DFT results

Fe5IrAl6 [Cmmm, no. 65] by r2SCAN => maximum sphere-projected spin moment 2.29 μB
SrVHO2 [P4/mmm, no. 123] by r2SCAN => maximum sphere-projected spin moment 1.26 μB [expt.: ordered moment = 1.56 μB (for V)]
Y2MnF8 [C2/m, no. 12] by r²SCAN+U => maximum sphere-projected spin moment 4.38 μB
V3Sn [Cmcm, no. 63] by r2SCAN => maximum sphere-projected spin moment 0.95 μB, mean spin splitting ⟨ΔEs⟩ of the filled bands (topmost 1 eV) 0.101 eV, mean spin splitting ⟨ΔEs⟩ of the empty bands (lowest 1 eV) 0.14 eV, maximum spin polarisation of the current 11 %, E(best non-AM order) − E(best AM order) -19 meV per magnetic atom
K3CaNi2F9 [P-3m1, no. 164] by r²SCAN+U => maximum sphere-projected spin moment 1.74 μB
Sc6Fe2Pd [Immm, no. 71] by r2SCAN => maximum sphere-projected spin moment 2.12 μB
Sr2MnMoO6 [P1, no. 1] by r²SCAN+U => maximum sphere-projected spin moment 4.03 μB [expt.: Sr2MnMoO6 (P21/c): ordered moment = 4.17 μB (for Mn, 1.8 K, neutron powder diffraction)]
Cu3(SeO3)2F2 [C2/m, no. 12] by r²SCAN+U+rVV10 => maximum sphere-projected spin moment 0.74 μB